Computed values

triclinic TaS₂I₂ [#2] was studied in HSE06+D3, where its computed Eg^dir equals 2.20 eV, its D_calc equals 6.21 g cm⁻³ and its energy above the lowest-energy combination of other phases equals 19 meV per atom.

Pd4Pb4GeAs [Cm] was studied in r2SCAN+rVV10, where its D_calc equals 10.92 g cm⁻³, its energy above the lowest-energy combination of other phases equals 26 meV per atom, its cohesive energy equals 4.03 eV/atom and its N(EF) equals 0.33 per eV per atom.

Within PET-MAD, the (111) fluorite-type PtGa₂ surface [#225] is found to have an ETS for H₂ dissociation (relaxed and evaluated with an ML potential) of 0.73 eV and a machine-learned force field (MLFF) energy of side-by-side H₂ dissociation products at MLFF-optimized geometries of 0.30 eV.

Within DFT (r2SCAN), rhombohedral NaTi₃P₄ [#166] is found to have a cell volume per atom of 17.2 Å³ per atom.

Within VASP (PBEsol), a crystal of ZnTe with arsenic doping of 10^18.3 per cm³, thermally annealed at 500 °C following 1000 °C growth at anion share 0.45 under hydrogen at 10^−1 bar (remark: in holes, at the solubility limit) is found to have a log10 doping limit (cm⁻³) of 20.29.

Within VASP (PBEsol with hybrid band edges), GaP–GaAs alloy (25% GaAs) doped with Be to 10^17.25 cm⁻³, grown at 600 °C, anion share 0.7 and a hydrogen partial pressure of 10^−1 bar, with a post-growth anneal at 475 °C (remark: in holes, at the solubility limit) is found to have a log10 doping limit (cm⁻³) of 18.33.

ZrAgHg2 [P4/mmm] was studied in DFT-PBE, where its D_calc equals 11.74 g cm⁻³, its energy above the lowest-energy combination of other phases equals 69 meV per atom, its cohesive energy equals 2.29 eV/atom and its N(EF) equals 0.61 per eV per atom.

the (101̄0) rhombohedral GeI₂ surface [#148] was studied in r2SCAN+D4, where its surface energy σ equals 0.13 J m⁻².

Within our DFT code (r2SCAN), a crystal of WS₂ grown at anion share 0.3 and a temperature of 950 °C, with tantalum doping of 10^20.4 per cm³ is found to have a log₁₀ of the hole density in cm⁻³ of 20.40 and a supersaturation in energy terms of -0.214 eV.

Within DFT-PBE, orthorhombic Lu₂YON₂ [#71] is found to have a formation enthalpy of -2.15 eV/atom.

monoclinic Cs₃ScICl₅ [#15] was studied in r2SCAN+rVV10, where its D_calc equals 3.54 g cm⁻³, its energy above the lowest-energy combination of other phases equals 30 meV per atom and its cohesive energy equals 3.79 eV/atom.

Within r2SCAN+rVV10, the (001) α-ThSi₂ surface is found to have a work function of 4.45 eV.

RbCu2Br3 [Cmcm] was studied in hybrid DFT (HSE06), where its computed bandgap energy equals 3.41 eV.

the (301) tetragonal PbSe₂ surface [#140] was studied in r2SCAN+rVV10, where its work function equals 5.08 eV.

Within DFT (r2SCAN), tetragonal RbNaAl₂SnSi [#129] is found to have a cell volume per atom of 26.1 Å³ per atom.

tetragonal KLaBe₄N₄ [#140] was studied in hybrid DFT (HSE06), where its computed Eg^dir equals 2.95 eV.

a Σ5(310) Ag bicrystal with B at the boundary was studied in VASP (PBEsol), where its grain-boundary energy γGB equals 0.421 J m⁻², its work of separation W_sep equals 2.07 J m⁻², its segregation energy of the least strongly bound solute atom equals -0.353 eV and its grain boundary expansion equals 0.597 angstrom.

Within hybrid DFT (HSE06), PbVO3Cl [P21/c] is found to have a computed Eg^dir of 2.87 eV. As measured, PbVO3Cl (Pnma) has a band gap of 2.25 eV (powder, diffuse reflectance).

orthorhombic K₄ZnBeO₄ [#23] was studied in DFT (r2SCAN), where its formation enthalpy equals -1.70 eV/atom.

Within r2SCAN+rVV10, trigonal AgTi₂TaS₆ [#156] is found to have a computed bandgap energy of 0.00 eV.

Within DFT (r2SCAN), AcNiGe2 [Cmcm] is found to have a formation enthalpy of -0.73 eV/atom.

Within a fit to the RPA's screening (on r2SCAN's bands), trigonal MgICl [#164] is found to have a screening wave vector of 1.22 Å⁻¹.

Interstitial H in Cu3RhCl6 [R3] was studied in the study of a defect (r2SCAN, against HSE06's band edges), where its E_form (mid-gap Fermi level, growth conditions favoring the defect) equals 1.26 eV.

Within our DFT code (PBEsol), GaN: GaN with 1 C, 1 Mg and 1 H added, and 1 Ga and 1 N removed, in charge state −1, structure d3a452 is found to have an energy referenced to the starting point of -1.58 eV.